revPBE predicts that HfRuN2 (space group P-3m1) (remark: doubtful: it includes the strain energy of another functional's geometry) has a heat of formation of -0.4 eV/atom.

MACE-MPA-0 (machine-learned potential) predicts that MnFe2Co (space group P-6m2) has a heat of formation of 0.1 eV/atom.

GGA-PBEsol gives CuGe3Se3Te (space group P4/mmm) a heat of formation of -0.1 eV/atom.

MACE-MPA-0 (machine-learned potential) gives Cu2AlSb (space group Pmn21) a heat of formation of 0.0 eV/atom.

GGA-PBE predicts that Sn2GeSiO8 (space group Cmm2) (remark: doubtful: it includes the strain energy of another functional's geometry) has a heat of formation of -1.6 eV/atom.

SevenNet-l3i5 (machine-learned potential) gives a sheet of GeSSe a heat of formation of -0.2 eV/atom.

DFT-LDA gives V3AgZn8 (space group P4/mmm) (remark: doubtful: it includes the strain energy of another functional's geometry) a heat of formation of 0.0 eV/atom.

GGA-PBE gives WCoAs8 (space group P-31c) a heat of formation of -0.1 eV/atom.

MACE-MPA-0 (machine-learned potential) gives Mg3CuZn2O6 (space group Cm) a heat of formation of -2.0 eV/atom.

GGA-PBEsol predicts that Pb3HfTi2O9 (space group P4mm) has a heat of formation of -2.5 eV/atom.

GGA-PBEsol gives Fe3Li3Se4 (space group Cm) (remark: not the ground state) a heat of formation of -0.4 eV/atom.

r²SCAN gives KLaHf2O6 (space group Fm-3m) (remark: doubtful: it includes the strain energy of another functional's geometry) a heat of formation of -3.4 eV/atom.

MACE-MPA-0 (machine-learned potential) predicts that HfW3Mo2N6 (space group P-3m1) has a heat of formation of -0.4 eV/atom.

GGA-PBE predicts that HfZr2N3 (space group P-3m1) (remark: doubtful: it includes the strain energy of another functional's geometry) has a heat of formation of -1.7 eV/atom.

r²SCAN gives Cd5S4Se (space group Cm) a heat of formation of -0.8 eV/atom.

In experiments on TiO2 (I41/amd), the formation enthalpy is -939.7 kJ/mol (anatase, 298 K). GGA-PBE gives anatase (titania) (remark: doubtful: it includes the strain energy of another functional's geometry) a heat of formation of -3.0 eV/atom.

rVV10 gives ordered Zr0.4Ti0.6N (space group C2/m) (remark: doubtful: it includes the strain energy of another functional's geometry) a heat of formation of -1.7 eV/atom.

In experiments on SrCl2 (Fm-3m), the formation enthalpy is -828.9 kJ/mol (cubic, 298 K). GGA-PBE gives fluorite-type SrCl2 (space group Fm-3m) a heat of formation of -2.6 eV/atom.

MACE-MPA-0 (machine-learned potential) predicts that ThZr2O6 (space group C2/m) has a heat of formation of -3.7 eV/atom.

As measured, WS2 (P63/mmc) has a formation enthalpy of -259.4 kJ/mol (thermochemical tables). r²SCAN predicts that 2H-WS2 (space group P63/mmc) (remark: doubtful: it includes the strain energy of another functional's geometry) has a heat of formation of -0.9 eV/atom.

WC gives Ca2ZrTiO6 (space group I4/m) a heat of formation of -3.4 eV/atom.

revPBE predicts that MnFe2CoNi8 (space group P4/mmm) (remark: doubtful: it includes the strain energy of another functional's geometry) has a heat of formation of -0.1 eV/atom.

RPBE predicts that ordered Hf0.5Zr0.5O2 (space group Pban) has a heat of formation of -3.3 eV/atom.

In experiments on SnS (Pnma), the formation enthalpy is -0.518 eV/atom (298 K). GGA-PBEsol gives tin(II) sulfide (space group P63/mmc) a heat of formation of -0.4 eV/atom.

DFT-LDA predicts that Cu2PN2Br (space group P-6m2) has a heat of formation of 0.5 eV/atom.

LAK gives Cs2CdSeSO6 (space group R-3m) (R-3m order with 0% unlike pairs) (remark: doubtful: it includes the strain energy of another functional's geometry) a heat of formation of -1.6 eV/atom.

PW91 gives BaSrTi2O6 (space group Amm2) (remark: doubtful: it includes the strain energy of another functional's geometry) a heat of formation of -3.3 eV/atom.

GGA-PBE gives TiTaRu2 (space group Fm-3m) a heat of formation of -0.5 eV/atom.

GGA-PBEsol gives Pt6PdSi2 (space group P-62m) a heat of formation of -0.3 eV/atom.

GGA-PBEsol predicts that RhNi2Ag (space group P3m1) has a heat of formation of 0.2 eV/atom.

GGA-PBE predicts that HfZr2NbS8 (space group Pmm2) has a heat of formation of -1.2 eV/atom.

MACE-MPA-0 (machine-learned potential) predicts that RbCuMnN2 (space group P-4m2) has a heat of formation of 0.0 eV/atom.